DFT results

According to PBE+D3(BJ), Cu1 Ga1 Sb2 Te5 in P3m1 has a volume of 26.8 Å³ per atom. At the GFN1-xTB (tight binding) level, As1 In4 P2 Sb1 in Pmm2 shows a volume of 28.7 Å³ per atom. At the PET-OMAD-S+D3(BJ) (machine-learned potential) level, Al1 B1 N2 in P-4m2 (-2% isotropic strain within the (100) plane) shows a volume of 7.7 Å³ per atom. At the DFT (PBEsol) level, S2 Se1 Ti3 in Cm shows a volume of 15.0 Å³ per atom. According to DFT-LDA, Bi1 Ge1 Sb1 Se4 in I-4m2 has a volume of 25.9 Å³ per atom. In experiments on Al2CdSe4 (I-4), the volume is 25.20 Å³/atom (diffraction). According to DFT (PBEsol), spinel Al2CdSe4 has a volume of 22.6 Å³ per atom. When AlF3 (R-3c) is measured, the volume is 10.90 Å³/atom (diffraction). At the DFT (PBEsol) level, ReO3-type AlF3 shows a volume of 11.7 Å³ per atom. According to DFT (PBE), Al1 N1 Nb1 in P4/nmm has a volume of 13.2 Å³ per atom. According to DFT (PBE), Co1 Cu1 Sn2 in P-3m1 has a volume of 18.6 Å³ per atom. When TiGe2 (Fddd) is measured, the volume is 15.97 Å³/atom (diffraction). According to PET-OMat-S (machine-learned potential), C54 TiGe2 in Fddd has a volume of 16.2 Å³ per atom. According to revPBE, Fe1 O3 V1 in R3 has a volume of 10.3 Å³ per atom. Experiment gives C2 N2 S2 Sr1 (C2/c) a volume of 19.12 Å³/atom (diffraction). At the DFT (PBEsol) level, C2 N2 S2 Sr1 in C2/c shows a volume of 18.6 Å³ per atom. At the rev-vdW-DF2 level, B6N5P in P-62m shows a volume of 10.1 Å³ per atom. As measured, O4 Pb3 (P42/mbc) has a volume of 18.20 Å³/atom (293 K, diffraction). According to DFT (PBEsol), O4 Pb3 in P4_2/mbc has a volume of 18.5 Å³ per atom. In experiments on Li2AgSn (Fm-3m), the volume is 17.68 Å³/atom (diffraction). At the RPBE level, Li2AgSn in Fm-3m shows a volume of 18.2 Å³ per atom. In experiments on unstrained TiO2 (P42/mnm), the volume is 10.38 Å³/atom (diffraction). At the DFT-LDA level, TiO2(B) (-1.5% isotropic strain within the (001) plane) shows a volume of 11.3 Å³ per atom. At the r2SCAN meta-GGA level, As1 Ti1 in Fm-3m shows a volume of 17.3 Å³ per atom. According to MACE-MPA-0 (machine-learned potential), CaHfPd4P4 in C2/m (+2% uniaxial strain along [010]) has a volume of 16.4 Å³ per atom. When C1 Zr1 (Fm-3m) is measured, the volume is 12.98 Å³/atom (298 K, diffraction). According to DFT (PBEsol), C1 Zr1 in P6_3/mmc has a volume of 15.1 Å³ per atom. Measurements on AlPO4 (P3121) find a volume of 12.86 Å³/atom (diffraction). At the r2SCAN meta-GGA level, berlinite (AlPO4) in P3_121 shows a volume of 12.9 Å³ per atom. According to DFT (PBE), Ca2 Cu3 O6 Sr1 in Cmmm has a volume of 12.5 Å³ per atom. According to r2SCAN meta-GGA, Ga5 In1 N8 Sc2 in P-42m has a volume of 12.6 Å³ per atom. At the r2SCAN meta-GGA level, Al1 In1 Li2 Te4 in I-4 shows a volume of 31.7 Å³ per atom. According to r2SCAN meta-GGA, ThCu2Sn2 in P4/nmm (+2% biaxial strain in the (001) plane) has a volume of 21.1 Å³ per atom. At the Stillinger-Weber (force field) level, Cd6 S2 Se1 Te3 in P31m shows a volume of 29.7 Å³ per atom. At the DFT (PBEsol) level, Co3 Ni3 S3 Sn4 Te1 in Cm shows a volume of 16.0 Å³ per atom. As measured, unstrained GaP (F-43m) has a volume of 20.24 Å³/atom (diffraction). According to PBE+D3, cubic GaP (+0.8% isotropic strain within the (001) plane) has a volume of 21.1 Å³ per atom. Measurements on ZrRu (Pm-3m) find a volume of 17.16 Å³/atom (diffraction). According to PET-OMat-S (machine-learned potential), B2 ZrRu in Pm-3m has a volume of 17.5 Å³ per atom. At the r2SCAN meta-GGA level, C2 Hf1 Ti1 in Cm shows a volume of 11.4 Å³ per atom. In the lab, GeS (Pnma) shows a volume of 20.48 Å³/atom (diffraction). At the SCAN level, rock-salt GeS in Fm-3m shows a volume of 19.5 Å³ per atom. At the revPBE level, Ag1 Ca2 Co1 in P4/mmm (-2% isotropic strain within the (001) plane) (remark: doubtful) shows a volume of 23.1 Å³ per atom. At the PBE+D3(BJ) level, Mg1 O2 Zn1 in P3m1 shows a volume of 12.0 Å³ per atom.